A15 Cr₃Ge, vanadium-for-Cr substitution, 4.17% V substitution; DFT-PBEsol; cell length a: 4.535 Å; average distance from the dopant site to its 14 nearest neighbors: 2.642 Å; volumetric strain based on volume per atom: 0.420 %
trigonal PtNiAl₃(11-20) surface (space group P3m1), 8.3 Å slab; r2SCAN+rVV10; work function Φ: 4.82 eV
orthorhombic TiVO₄(010) surface (space group Cmmm), 13.1 Å slab; DFT-PBE; density of states N(E) averaged over approximately EF ± 0.2 eV: 0.370 states/eV per atom; DOS spin polarization near EF: 99.96 %; maximum local spin moment: 0.843 μ_B
orthorhombic Cs₃HF₂(001) surface (space group Immm), 19.2 Å slab; DFT-r2SCAN; VBM depth below vacuum: 2.99 eV
YSc (space group P-6m2), (11-20) surface, 13.8 Å film; DFT-PBE (remark: doubtful: it includes the strain energy of another functional's geometry); surface energy γ: 1.18 J/m^2
rhombohedral GeBi₂Te₄ (space group R3m); rev-vdW-DF2; ΔEf: -0.17 eV per atom [experiment: GeBi2Te4 (alloy, R-3m): formation enthalpy = -114 kJ/mol (quantitative DTA)]
TiSi, slab cut parallel to the (010) plane, ≈7-Å-thick layer; DFT-r2SCAN; work function Φ: 3.96 eV
cristobalite-type BPO₄; DFT-PBEsol; calculated bandgap energy: 7.31 eV
trigonal Sn₃N₄ (space group P31c), Ga-for-Sn substitution (GaSn) (site 1 of 2), 1-in-12 replacement; DFT-PBEsol; cell length a: 9.070 Å; unit-cell parameter c: 6.537 Å; average distance from the dopant site to its 4 nearest neighbors: 1.929 Å; volumetric strain based on volume per atom: -1.669 %
monoclinic ZrSn₂S₆ (space group C2/m), 2D slab, 2 monolayers; rev-vdW-DF2; energy of cleavage: 0.30 J/m^2
orthorhombic ordered MoAs₀.₅P₀.₅(100) surface (space group Pmn2₁), 9.8 Å slab; DFT-r2SCAN; calculated bandgap energy: 0.00 eV
triclinic TaNb₃N₄O₄ (space group P1); DFT-PBEsol; average distance between Nb and its 7 nearest neighbours: 2.087 Å
orthorhombic SnSi₂CGe₂(010) surface (space group Imm2), 5.8 Å slab; vdW-DF-cx; density of states N(E) averaged over approximately EF ± 0.2 eV: 0.352 states/eV per atom
rhombohedral ordered Hf₀.₇₅Zr₀.₂₅N (space group R-3m); PET-OMat-S (machine-learned potential) (remark: without LO-TO splitting); maximum zone-center phonon frequency (no LO-TO splitting): 512 1/cm
α-Ga2O3 (space group R-3c), (0001) surface, 9.0 Å film; DFT-r2SCAN; VBM depth below vacuum: 7.30 eV
rhombohedral AgInAsI(11-20) surface (space group R3m), 8.6 Å slab; DFT-PBE; VBM depth below vacuum: 5.27 eV
SnSiO4 (space group Cmmm); DFT-PBE; atomic volume: 10.2 Å³/atom
cubic TiAg₃(111) surface (space group Pm-3m), 7.1 Å slab; EAM (force field); surface energy γ: 1.03 J/m^2
trigonal TiCrS₂(10-10) surface (space group P-3m1), 5.9 Å slab; DFT-PBE; average distance from each atom to its closest neighbor: 2.398 Å; geometric slab thickness excluding atomic radii: 5.009 Å; minimum interatomic distance: 2.380 Å
rhombohedral ordered Ga₀.₅Al₀.₅ (space group R-3m), In-for-Al substitution (InAl), 1-in-16 replacement; DFT-PBE (remark: doubtful); substitution energy E_sub: 0.41 eV
monoclinic YCBr (space group C2/m); r2SCAN+rVV10; density of states N(E) averaged over approximately EF ± 0.2 eV: 0.252 states/eV per atom
monoclinic ordered Sn₀.₂₅Si₀.₇₅ (space group C2/m); DFT-r2SCAN; calculated bandgap energy: 0.37 eV
trigonal ZrPI (space group P3m1), 2D slab, 2 monolayers; PBE+D3(BJ) (remark: doubtful); VBM depth below vacuum: 6.40 eV
orthorhombic SnSeS(110) surface (space group Imma), 5.3 Å slab; DFT-PBEsol; average distance from each atom to its closest neighbor: 2.519 Å; geometric slab thickness excluding atomic radii: 3.192 Å; minimum interatomic distance: 2.465 Å